Compound	Symmetry	measured	Functional	Remark	top zone-centre optical mode [cm⁻¹]
tetragonal sodium cerium molybdate	#82	-	r2SCAN+U	without LO-TO splitting	891
bixbyite indium(III) oxide	#206	highest zone-centre phonon 636.2 cm⁻¹ (cubic bixbyite, single crystal, 10 K, Raman spectroscopy)	r2SCANh	without LO-TO splitting	633
Ag2SnSeS2	Cmc21	-	r2SCAN+rVV10	without LO-TO splitting	364
kesterite Cu2ZnGeS4	I-4	-	r2SCANh	without LO-TO splitting	381